Formula & Space group & Case & Theory & Remark & Volume [Å³ per atom] & measured \\
\hline
PbS$_4$Sc$_2$ & R-3m, No. 166 & - & BEEF-vdW & - & 28.1 & PbS4Sc2 (Pnma): volume = 21.40 Å³/atom (diffraction) \\
BaAgSi & P63/mmc & - & r²SCAN & - & 28.1 & - \\
CsGa$_2$RbS$_4$ & C2, No. 5 & - & r²SCAN+SOC & - & 30.4 & - \\
CoO$_6$Pt$_3$ & Cmmm, No. 65 & external pressure of 4 GPa & r²SCAN+rVV10 & not the ground state & 10.9 & - \\